Computed values

HSE06 gives the (11-20) surface of Hg2ZnSe3 (P3m1, #156) (6.3 Å film) a theoretical smallest direct gap of 1.798 eV.

MGGAC gives the (100) surface of Tl2CdGeS4 (I-42m, #121) (11.5 Å film) a theoretical smallest direct gap of 1.580 eV.

sX-LDA predicts that MgSeO3 (Pnma, #62) has a theoretical smallest direct gap of 5.607 eV.

HSE06 predicts that MgZn3S4 (Cm, #8) has a theoretical smallest direct gap of 3.513 eV. As measured, Zn0.75Mg0.25S (alloy, P63mc) has a band gap of 3.95 eV (film, 300 K, optical transmission).